ordered ZnTe0.25Se0.75 in P-43m
functional: GGA-PBE
lattice constant a: 5.853 Å

InGa2AsSb2 in P3m1
functional: GGA-PBE
lattice constant a: 4.389 Å
lattice constant c: 10.80 Å
density: 5.276 g/cm³
mean distance to the nearest neighbour: 2.632 Å
shortest distance between two atoms: 2.496 Å

CuInSe2 in R3m, Ga substituting for In, 1 in 7
functional: GGA-PBEsol
lattice constant a: 4.059 Å
lattice constant c: 19.86 Å
mean distance from the doped site to its 4 nearest neighbours: 2.465 Å
change in volume per atom: -1.427 %

ordered Ge0.75Si0.25 in P3m1
functional: GGA-PBEsol
lattice constant a: 3.959 Å
lattice constant c: 6.526 Å
density: 4.610 g/cm³
mean distance to the nearest neighbour: 2.423 Å
shortest distance between two atoms other than H: 2.417 Å

A15 Mo3Al in Pm-3n, Ru substituting for Al, 1 in 8
functional: GGA-PBE
lattice constant a: 4.974 Å
mean distance from the doped site to its 12 nearest neighbours: 2.778 Å
change in volume per atom: 0.213 %

Cu3AlIn2O6 in C2/m
functional: GGA-PBEsol
lattice constant a: 5.463 Å
lattice constant b: 9.485 Å
lattice constant c: 5.991 Å
density: 6.109 g/cm³
mean distance to the nearest neighbour: 1.895 Å
β of the conventional cell: 107.9 °

ordered Mg0.25Zn0.75F2 in Immm
functional: r²SCAN
lattice constant a: 6.216 Å
lattice constant b: 6.619 Å
lattice constant c: 6.629 Å

TiCrH in Amm2
functional: GGA-PBEsol
lattice constant a: 3.995 Å
lattice constant b: 3.172 Å
lattice constant c: 4.611 Å
density: 5.733 g/cm³
mean distance to the nearest neighbour: 1.824 Å
shortest distance between two atoms: 1.696 Å

NbWMoC3 in Amm2
functional: GGA-PBE
lattice constant a: 2.846 Å
lattice constant b: 2.959 Å
lattice constant c: 15.38 Å
density: 10.48 g/cm³
mean distance to the nearest neighbour: 2.203 Å
shortest distance between two atoms: 2.191 Å

GeSi11 in P3m1
functional: GGA-PBEsol
lattice constant a: 3.846 Å
lattice constant c: 19.05 Å

CdSnSeTe in R3m
functional: GGA-PBE
lattice constant a: 4.325 Å
lattice constant c: 20.89 Å

ordered Ga0.5Al0.5As0.5Sb0.5 in Pmm2, lead incorporated on the gallium sublattice, 1/8 substitution
functional: r²SCAN
lattice constant a: 4.193 Å
lattice constant b: 4.262 Å
lattice constant c: 5.951 Å
mean distance from the doped site to its 4 nearest neighbours: 2.844 Å
change in volume per atom: 2.522 %

rhombohedral BiAlO3 in R3c
functional: GGA-PBE
lattice constant a: 5.421 Å
lattice constant c: 13.46 Å
density: 8.255 g/cm³
mean distance to the nearest neighbour: 1.984 Å
mean distance from Bi to its 6 nearest neighbours: 2.427 Å
expt.: a = 5.375, c = 13.391 Å (powder), density 8.201 g/cm³ (perovskite, from unit-cell volume)

Fe5PtNi4 in P4/mmm
functional: GGA-PBEsol
lattice constant a: 2.543 Å
lattice constant c: 17.62 Å

SbSeI (antimony selenide iodide) in Pnma
functional: PBE+D3(BJ)
lattice constant a: 8.626 Å
lattice constant b: 4.110 Å
lattice constant c: 10.39 Å
expt.: a = 8.708, b = 4.131, c = 10.422 Å (on the paper's own axes)

ordered Cs0.25Rb0.75 in Fm-3m, barium incorporated on the cesium sublattice, 1/8 substitution
functional: GGA-PBEsol
lattice constant a: 11.26 Å
mean distance from the doped site to its 8 nearest neighbours: 4.772 Å
change in volume per atom: -1.916 %

GaAl2P3 in P3m1, silicon incorporated on the phosphorus sublattice (next to 1 Al and 3 Ga), 8.33% Si-doped
functional: GGA-PBE
lattice constant a: 3.890 Å
lattice constant c: 9.632 Å
mean distance from the doped site to its 4 nearest neighbours: 2.430 Å
change in volume per atom: 0.869 %

ordered InAs0.5Sb0.5 in R3m, selenium incorporated on the arsenic sublattice (site 1 of 2), 25% Se-doped
functional: GGA-PBE
lattice constant a: 4.582 Å
lattice constant c: 44.46 Å
mean distance from the doped site to its 4 nearest neighbours: 2.794 Å
change in volume per atom: 2.236 %

ordered AlAs0.75P0.25 in P-43m
functional: r²SCAN
lattice constant a: 5.624 Å

Zr3TaAl2C2 in P3m1, boron incorporated on the carbon sublattice (next to 6 Zr), 1/8 substitution
functional: GGA-PBEsol
lattice constant a: 3.241 Å
lattice constant c: 14.35 Å
mean distance from the doped site to its 6 nearest neighbours: 2.305 Å
change in volume per atom: 0.906 %

Hf2TaS2Se4 in Cm
functional: PBE+D3(BJ)
lattice constant a: 18.58 Å
lattice constant b: 3.569 Å
lattice constant c: 6.022 Å
density: 7.634 g/cm³
mean distance to the nearest neighbour: 2.567 Å
β of the conventional cell: 90.44 °

willemite-II trisilicon tetranitride, boron incorporated on the silicon sublattice, 1/12 substitution
functional: GGA-PBE
lattice constant a: 6.433 Å
mean distance from the doped site to its 4 nearest neighbours: 1.614 Å
change in volume per atom: -2.546 %

gamma-titanium monoaluminide in P4/mmm, niobium incorporated on the titanium sublattice, 1/16 substitution
functional: GGA-PBEsol
lattice constant a: 2.794 Å
lattice constant c: 4.046 Å
mean distance from the doped site to its 12 nearest neighbours: 2.824 Å
change in volume per atom: 0.193 %

TiCo2NiSi2 in Pmc21
functional: GGA-PBEsol
lattice constant a: 3.516 Å
lattice constant b: 7.563 Å
lattice constant c: 5.158 Å

Al2AsN in Cm, tin incorporated on the aluminum sublattice (site 3 of 4), 1/16 substitution
functional: r²SCAN
lattice constant a: 13.00 Å
lattice constant b: 3.558 Å
lattice constant c: 6.187 Å
mean distance from the doped site to its nearest neighbour: 2.144 Å
change in volume per atom: 2.281 %

ordered ZnS0.5Se0.5 in P3m1, copper incorporated on the zinc sublattice (next to 3 S and 1 Se), +3% biaxial strain in the (0001) plane, 1/18 doping
functional: GGA-PBE
lattice constant a: 4.067 Å
lattice constant c: 6.356 Å
mean distance from the doped site to its 4 nearest neighbours: 2.421 Å
change in volume per atom: -0.397 %

Ta3V in P2/m, under -0.8% of biaxial strain in the (001) plane ({211} on the underlying cubic axes)
functional: GGA-PBEsol
lattice constant a: 2.780 Å
lattice constant b: 4.484 Å
lattice constant c: 5.377 Å

TaMoS3Se in P3m1
functional: r²SCAN+D3(BJ)
lattice constant a: 3.281 Å
lattice constant c: 12.40 Å

FeCoO4, 2D sheet
functional: DFT-LDA
lattice constant a: 2.752 Å
lattice constant b: 4.768 Å
height between the outermost atoms: 1.885 Å

ReRu3 in P63/mmc
functional: GGA-PBEsol
lattice constant a: 5.414 Å
lattice constant c: 4.282 Å
density: 14.95 g/cm³
mean distance to the nearest neighbour: 2.649 Å
shortest distance between two atoms: 2.649 Å

TaCuAl2 in Fmmm
functional: GGA-PBE
lattice constant a: 5.385 Å
lattice constant b: 5.390 Å
lattice constant c: 8.596 Å
density: 7.945 g/cm³
mean distance to the nearest neighbour: 2.693 Å
mean distance from Cu to its 12 nearest neighbours: 2.812 Å

LiAuS in Fddd
functional: GGA-PBE
lattice constant a: 9.022 Å
lattice constant b: 9.148 Å
lattice constant c: 11.32 Å
expt.: a = 8.925, b = 8.969, c = 11.206 Å (153 K, diffraction, on the paper's own axes)